Calculated properties

formula	symmetry	theory	remark	magnetization M [μB per atom]	experiment
ZrTi2N3I3	Pmmn	r2SCAN+rVV10	-	0.00	-
MoSBr	P-1	r2SCAN+rVV10	-	0.00	-
EuCuBi	P63/mmc	r2SCAN meta-GGA	-	2.34	saturation moment per atom = 2.43 μB (hexagonal ZrBeSi-type, single crystal, in a saturating field, along c, 2 K, isothermal magnetisation up to 16 T)
LaNi8	R3m	r2SCAN meta-GGA	-	0.47	-
Dy2Pd2Pb	P4/mbm	r2SCAN meta-GGA	4f moments left out	0.00	-
Y2ZrO5	C2/m	r2SCAN meta-GGA	-	0.00	-
LiMnCrO4	Pmc21	r2SCAN+U	-	0.00	-
FeRe2O8	C2/m	r2SCAN+U	the magnetic order is undecided	0.12	-
NiPtSi2S2	P21	r2SCAN meta-GGA	-	0.00	-
La2Ni3	Cmce	r2SCAN meta-GGA	-	0.00	-
(N2S3)(AsF6)2	P1	r2SCAN+D4	-	0.00	-
Cu2ZnTiS4	I-4	HSE06 hybrid DFT	-	0.00	-
CuMgNi3O5	C2	r2SCAN meta-GGA	-	0.00	-
NaLiMnS2	P3m1	r2SCAN meta-GGA	-	0.00	-
Ra2HgBi2	Cmc21	r2SCAN+rVV10	-	0.00	-
Lu3Se2SI3	Pmmn	DFT (PBE)	-	0.00	-